Computed values

TPSS predicts that BeCN2 (I-4m2) has an electron effective mass of 0.73 m_0.
vdW-DF3-opt2 predicts that tetragonal TiNbWAl (P4mm) (at a pressure of 2.5 GPa) has a D(E) averaged from about 0.2 eV below to about 0.2 eV above EF of 0.551 states/eV per atom and a mean carrier speed at the Fermi energy of 2.824 10⁵ m/s.
DFT (PBEsol) predicts that tetragonal WVSi2 (P4mm) has a lowest q = 0 optical phonon frequency ν_opt (minus sign if imaginary) of 185.7 cm⁻¹, a phonon-limited basal-plane resistivity at 300 K of 18.51 μΩ·cm, a c-axis electron-phonon resistivity at 300 K of 85.13 μΩ·cm, an electron-phonon coupling strength λ of 0.346 and an electron MFP at 300 K of 6.758 nm.
BLYP gives cubic Zr6AuGa (Pm-3) a ΔHf of -0.32 eV per atom.
MACE-MPA-0 (machine-learned potential) gives trigonal Ti5MoAl2C4 (P-3m1) (remark: without LO-TO splitting) a highest Γ-point phonon frequency of 657 cm⁻¹.
hybrid DFT (HSE06) predicts that C49 titanium disilicide (Cmcm) has a ΔHf of -0.59 eV per atom. Measurements on TiSi2 (Fddd) find a formation enthalpy of -171 kJ/mol (solute-solvent drop calorimetry).
GFN1-xTB (tight binding) gives orthorhombic GeSi5C2 (Amm2) an average volume per atom of 16.5 Å³/atom.
DFT (PBEsol) predicts that orthorhombic TlIn4I5 (Immm) (remark: doubtful) has a directionally averaged hole effective mass (harmonic mean) of 0.217 m_0.
DFT (r2SCAN) predicts that CaSnSe2 (R-3m) has a stiffness matrix element C13 of 38.48 GPa, a stiffness matrix element C33 of 85.20 GPa, a stiffness matrix element C44 of 42.52 GPa, a νH of 0.254, an aggregate compressional wave velocity VP of 4.399 km s⁻¹ and an aggregate shear-wave velocity VS of 2.527 km s⁻¹.
DFT (r2SCAN) predicts that trigonal InAlN2 (P3m1) (at a pressure of 4 GPa) (remark: without LO-TO splitting) has a highest Γ-point phonon frequency of 750 cm⁻¹.
DFT (PBEsol) predicts that tetragonal AgBiOSe (P4/nmm) (biaxially strained by +1.5% in the (110) plane) (remark: without LO-TO splitting) has a highest Γ-point phonon frequency of 404 cm⁻¹.
DFT (PBEsol) predicts that orthorhombic Ti4Ta3VMn2 (Amm2) has an average volume per atom of 15.0 Å³/atom.
DFT (r2SCAN) predicts that rhombohedral Zn2HfTiO6 (R3) has a lowest q = 0 optical phonon frequency ν_opt (minus sign if imaginary) of 102.3 cm⁻¹.
CAM-B3LYP gives trigonal BaSr2CoSi2O8 (P-3m1) (remark: doubtful: the result may have an error that comes from the set-up or the analysis) a G_Hill of 63.20 GPa, a Young's modulus (Voigt–Reuss–Hill average) of 159.9 GPa, a stiffness matrix element C11 of 177.0 GPa, a stiffness matrix element C12 of 67.45 GPa, a stiffness matrix element C13 of 63.63 GPa and a stiffness matrix element C33 of 304.6 GPa.
DFT (r2SCAN) predicts that hexagonal NbAuAl (P-6m2) has a crystal density of 10.40 g cm⁻³, an average nearest-neighbor distance of 2.672 Å, a lattice parameter a of 4.386 Å, a c-axis lattice parameter of 3.037 Å and a d_min(Au–any atom) of 2.532 Å.
DFT (PBEsol) predicts that tetragonal FeAuNi (I4mm) has a K0 of 189 GPa.